Computed values

Task: estimate the PBEsol result for LiMoTa$_{2}$ [Fm$\bar{3}$m, #225].
Answer: total DOS at the Fermi energy 0.825 states/eV per atom and average electron speed at the Fermi level 4.159 10⁵ m/s

Task: estimate the rev-vdW-DF2 result for IrSe2 [P-3m1] (+2.4% biaxial strain in the (0001) plane).
Answer: total DOS at the Fermi energy 0.673 states/eV per atom, average electron speed at the Fermi level 3.811 10⁵ m/s, ΔE vs. the undeformed cell 13.88 meV atom⁻¹ and direction-averaged in-plane stress σ$_{ip}$ (positive for tension) 4.393 GPa

Q: What does AM05 give for WC-type NbN [P-6m2]?
A: The total DOS at the Fermi energy is 0.115 states/eV per atom.

Task: estimate the WC result for hcp Ni [P6$_{3}$/mmc, #194] (remark: doubtful).
Answer: total DOS at the Fermi energy 2.095 states/eV per atom

Q: What does PBEsol give for Pd$_{2}$HoCa [Fm$\bar{3}$m, #225] (+1.5% biaxial strain in the (001) plane) (remark: not the ground state; doubtful)?
A: The total DOS at the Fermi energy is 2.424 states/eV per atom.

Task: estimate the PBE+D3(BJ) result for PbSiAs2 [R3m].
Answer: total DOS at the Fermi energy 0.185 states/eV per atom

Task: estimate the PBE result for 4H-Au [P63/mmc].
Answer: total DOS at the Fermi energy 0.292 states/eV per atom

Q: What does r2SCAN give for CeGd$_{3}$O$_{4}$ [Amm2, #38] (at 10 GPa)?
A: The total DOS at the Fermi energy is 0.519 states/eV per atom, the electron spin polarization in an energy window around E$_{F}$ is 65.21 % and the maximum site-projected spin moment is 6.993 Bohr magnetons.

Q: What does vdW-DF-cx give for TiCu [P-6m2]?
A: The total DOS at the Fermi energy is 1.092 states/eV per atom and the average electron speed at the Fermi level is 2.959 10⁵ m/s.

Task: estimate the PBE result for cubic RuSrO$_{3}$.
Answer: total DOS at the Fermi energy 0.392 states/eV per atom, electron spin polarization in an energy window around E$_{F}$ -9.02 % and maximum site-projected spin moment 1.430 Bohr magnetons
In the lab, RuSrO3 (Pnma) shows an ordered moment of 1.4 μB (for Ru, at a low temperature, by neutron diffraction, on a powder).

Q: What does LDA give for AsGa2AlP4 [P-4m2]?
A: The total DOS at the Fermi energy is 0.194 states/eV per atom.

Q: What does PBE give for Ga$_{2}$Ca [P6/mmm, #191]?
A: The total DOS at the Fermi energy is 0.422 states/eV per atom and the average electron speed at the Fermi level is 7.323 10⁵ m/s.

Q: What does SCAN give for Mn2FeCo [P4/mmm] (+2% uniaxial strain along [001])?
A: The total DOS at the Fermi energy is 0.474 states/eV per atom, the average electron speed at the Fermi level is 3.606 10⁵ m/s, the electron spin polarization in an energy window around E$_{F}$ is 71.23 % and the maximum site-projected spin moment is 2.990 Bohr magnetons.

Task: estimate the r2SCAN result for ZrNbCN [P4/mmm, #123] (at 8 GPa).
Answer: total DOS at the Fermi energy 0.328 states/eV per atom and average electron speed at the Fermi level 8.385 10⁵ m/s

Q: What does LDA give for SnTi$_{3}$ [Pm$\bar{3}$m, #221]?
A: The total DOS at the Fermi energy is 1.184 states/eV per atom and the average electron speed at the Fermi level is 2.156 10⁵ m/s.

Task: estimate the r2SCAN result for MoN [P6$_{3}$/mmc, #194].
Answer: total DOS at the Fermi energy 0.340 states/eV per atom

Task: estimate the SCAN result for NbTaTl$_{2}$S$_{5}$O [Pmmm, #47] (at 1 GPa) (remark: doubtful).
Answer: total DOS at the Fermi energy 0.174 states/eV per atom

Q: What does PBE give for GaNi$_{2}$As [Pmn2$_{1}$, #31] (remark: doubtful)?
A: The total DOS at the Fermi energy is 0.406 states/eV per atom.

Task: estimate the r2SCAN result for RuSi$_{2}$ [Fm$\bar{3}$m, #225] (on the lattice of CoSi2).
Answer: total DOS at the Fermi energy 0.613 states/eV per atom, average electron speed at the Fermi level 6.434 10⁵ m/s, elastic constant C$_{11}$ 356.0 GPa, elastic constant C$_{12}$ 392.8 GPa and elastic constant C$_{44}$ -34.97 GPa